We ran r²SCAN on orthorhombic Hg₂Mg (space group Pnma) and found that its cell volume per atom is 21.9 Å³ per atom. As measured, Hg2Mg (I4/mmm) has a volume of 21.60 Å³/atom (diffraction).
When orthorhombic B₄Ta₃W (space group Amm2) is calculated with r²SCAN, the mass density is 14.55 g/cm³, the formation energy ΔEcp relative to the most competing phases is 0 meV per atom, the E_coh is 7.84 eV atom⁻¹ and the DOS at the Fermi level is 0.27 per eV per atom.
We ran VASP (PBEsol with hybrid band edges) on GaAs doped to 10^18.45 cm⁻³ with beryllium and grown at 600 °C with the anion chemical potential a fraction 0.65 of the way from the anion-poor to the anion-rich limit and found that its log10 p (cm^-3) is 18.45, its log10 of the compensating charge concentration in cm⁻³ is 14.5 and its supersaturation expressed as a chemical potential difference is -0.483 eV.
We ran r²SCAN on the (110) face of cubic Li₂PtSb (space group F-43m) and found that its workfunction is 4.10 eV.
We ran r2SCAN+rVV10 on the (111) face of cubic Ca₂H₆Ru (space group Fm-3m) and found that its VBM depth below vacuum is 4.10 eV.
When the (112) surface of AcPd2Si2 (space group I4/mmm) is calculated with r²SCAN, the workfunction is 3.63 eV.
When hexagonal AgAsBa (space group P-6m2) is calculated with r²SCAN, the mass density is 6.33 g/cm³, the formation energy ΔEcp relative to the most competing phases is 25 meV per atom, the E_coh is 3.51 eV atom⁻¹ and the DOS at the Fermi level is 0.00 per eV per atom.
When Rh2Ge (space group Pnma) is calculated with r²SCAN, the total magnetic moment per atom is 0.00 μB/atom.
We ran r²SCAN on ThNiGe (space group P63/mmc) and found that its total magnetic moment per atom is 0.00 μB/atom.
We ran our DFT code (r2SCAN) on WS2 with 20% MoS2, doped with 10^20.6 cm⁻³ Nb, grown at 700 °C with anion share 1 (remark: an upper limit) and found that its log10 of the compensating charge concentration in cm⁻³ is 12.
We ran r2SCAN+rVV10 on CuI (space group Pbam) and found that its E_form is -0.17 eV atom⁻¹. Experiment gives CuI (F-43m) a formation enthalpy of -67.8 kJ/mol (298 K).
When monoclinic Ba₂Se₄Si (space group P2₁/m) is calculated with r2SCAN+rVV10, the E_form is -1.72 eV atom⁻¹.
We ran our DFT code (PBEsol) on SiC: 4H-SiC with 3 Si added and 2 C removed, structure 98da6d and found that its energy relative to the starting structure is 0.00 eV.
When rutile chromium dioxide is calculated with r2SCAN+U, the mass density is 4.90 g/cm³, the formation energy ΔEcp relative to the most competing phases is -36 meV per atom and the DOS at the Fermi level is 0.14 per eV per atom. When it is measured, the density is 4.89 g/cm³ (tetragonal, 298 K).
When GaAs doped to 10^18.6 cm⁻³ with zinc and grown at 700 °C with the anion chemical potential a fraction 0.8 of the way from the anion-poor to the anion-rich limit is calculated with VASP (PBEsol with hybrid band edges), the log10 p (cm^-3) is 18.60, the log10 of the compensating charge concentration in cm⁻³ is 16.18 and the supersaturation expressed as a chemical potential difference is -0.536 eV.
We ran B3LYP-D3(BJ) on SiH2(NMe2)2, 200 °C and found that its saddle-point energy on oxide is 0.18 eV and its oxide-surface reaction energy is -0.69 eV.